First-principles data

* monoclinic LiAg7O4 (C2/m, monoclinic): PBE+D3(BJ) theoretical min. direct gap 0.467 eV
* cubic ZnCNi3 (Pm-3m, cubic), under biaxial strain of +2% in the (001) plane: DFT (PBE) mean atomic volume 11.0 A^3/atom
* Ta3VSe8, 2D form: HSE06 hybrid DFT (remark: doubtful: this k-mesh is coarse for a metal) WF 4.76 eV
* TaTiPd2Si4 (Pm), at 5 GPa: DFT-LDA N(E) within ~0.2 eV of EF 0.393 states/eV per atom
* NiAs-type AuSn: PET-OMAD-S (machine-learned potential) mean atomic volume 22.5 A^3/atom [experiment: volume 22.35 Å³/atom (diffraction)]
* tetragonal TaP (I41md, tetragonal), [100] axis strained uniaxially by -3%: r2SCAN meta-GGA mean atomic volume 15.6 A^3/atom
* K2TaBiO6 (Fm-3m): r2SCAN meta-GGA Hill shear modulus 108.5 GPa, VRH Young's modulus 265.7 GPa, C11 363.1 GPa, C12 59.54 GPa, C44 86.45 GPa
* tetragonal Sr2TiHfO6 (P4/mmm, tetragonal): DFT (PBEsol) mean atomic volume 12.9 A^3/atom
* TiN: GFN1-xTB (tight binding) bulk modulus K 235 GPa [experiment: bulk modulus 325 GPa (cubic)]
* rhombohedral MgSiO3 (R3c, rhombohedral): MACE-MPA-0 (machine-learned potential) ΔHf -2.73 eV atom⁻¹ [experiment: MgSiO3 (Pbca): formation enthalpy -1546 kJ/mol (298.15 K, critical evaluation of calorimetric and phase-equilibrium data)]
* trigonal SrZn2CO (P3m1, trigonal): DFT (PBEsol) length of lattice vector a 3.584 Å, unit-cell edge length c 6.427 Å, crystal density 5.724 g/cm3, average nearest-neighbor distance 2.193 Å
* monoclinic GaAl3AsSb3 (Cm, monoclinic), under biaxial strain of -1% in the (100) plane: DFT (PBEsol) distance from Al to its farthest first-shell neighbor 2.687 Å, ε⊥ (normal to the (100) plane) 0.555 %
* MnNi6Pt (P4/mmm): DFT (PBEsol) (remark: doubtful) theoretical bandgap 0.00 eV
* monoclinic CrTiRu2O8 (P2/m, monoclinic): DFT (PBEsol) (remark: doubtful) mean bond length between the Cr site and its 6 nearest neighbours 1.881 Å
* hexagonal ordered InTe0.5Se0.5 (P-6m2, hexagonal), under biaxial strain of +1.5% in the (0001) plane: rev-vdW-DF2 strain energy 2.801 meV atom⁻¹, average in-plane stress (tensile positive) 0.894 GPa
* zinc-blende CuCl (F-43m): GFN1-xTB (tight binding) Hill shear modulus 12.66 GPa, VRH Young's modulus 35.47 GPa, ΔE relative to the WZ phase -5.03 meV atom⁻¹, ν_VRH 0.401, polycrystalline longitudinal sound velocity 4.412 km s⁻¹ [experiment: shear modulus 8.9 GPa, Young's modulus 24.8 GPa, Poisson's ratio 0.396 (zincblende, Hill average from single-crystal stiffnesses, ultrasonic pulse), longitudinal speed of sound 3.512 km/s (zincblende, Hill average from single-crystal stiffnesses, ultrasonic pulse)]